Ba5V5O14 (P-3m1): theory against experiment

### Lattice constant a
| source | value | notes |
|---|---|---|
| DFT-r2SCAN | 5.772 Å | calculated |
| PBE+U | 5.881 Å | calculated |
| measured | 5.78 Å | powder, Guinier XRD |

### Lattice constant c
| source | value | notes |
|---|---|---|
| DFT-r2SCAN | 12.04 Å | calculated |
| PBE+U | 12.13 Å | calculated |
| measured | 11.897 Å | powder, Guinier XRD |